Calculated properties

r2SCAN meta-GGA gives HfZrSi2 [P4/mmm] an electronic density of states near the Fermi level (within about 0.2 eV) of 0.218 states/eV per atom and a mean Fermi speed of 4.144 10⁵ m/s.

DFT (PBEsol) gives tetragonal LaSiBi<sub>2</sub> [P4/mmm, No. 123] (remark: doubtful) an electronic density of states near the Fermi level (within about 0.2 eV) of 0.648 states/eV per atom and a mean Fermi speed of 6.495 10⁵ m/s.

HSE06 hybrid DFT predicts that hexagonal Fe<sub>3</sub>Sn [P6<sub>3</sub>/mmc, No. 194] ((10-10) plane strained biaxially by +0.5%) (remark: doubtful: the cells may differ in a second way, such as a distortion that only some of them made, so their differences needn't come from the stated change) has an electronic density of states near the Fermi level (within about 0.2 eV) of 0.309 states/eV per atom, a degree of spin polarisation around E<sub>F</sub> of -21.25 %, a highest spin magnetic moment among all atomic sites of 3.068 Bohr magnetons, a total energy per atom referenced to zero strain of -0.410 meV/atom and a half-trace of the in-plane stress tensor (compression negative) of 0.258 GPa. As measured, unstrained Fe3Sn (P63/mmc) has an ordered moment of 2.27 μB (single crystal, for Fe, 2 K, SQUID saturation magnetisation per Fe).

r2SCAN meta-GGA gives HfRh6Sn [P4/mmm] an electronic density of states near the Fermi level (within about 0.2 eV) of 0.775 states/eV per atom.

r2SCAN meta-GGA gives hexagonal Ru<sub>7</sub>Co [P-6m2, No. 187] an electronic density of states near the Fermi level (within about 0.2 eV) of 0.842 states/eV per atom, a degree of spin polarisation around E<sub>F</sub> of -4.90 % and a highest spin magnetic moment among all atomic sites of 1.761 Bohr magnetons.

LAK predicts that cubic perovskite BaNbO<sub>3</sub> [Pm-3m, No. 221] has an electronic density of states near the Fermi level (within about 0.2 eV) of 0.279 states/eV per atom.

DFT (PBEsol) gives B2 NiTi [Pm-3m, No. 221] an electronic density of states near the Fermi level (within about 0.2 eV) of 1.384 states/eV per atom and a mean Fermi speed of 3.431 10⁵ m/s.

HISS predicts that cubic Mo<sub>3</sub>Cd [Pm-3n, No. 223] has an electronic density of states near the Fermi level (within about 0.2 eV) of 0.441 states/eV per atom.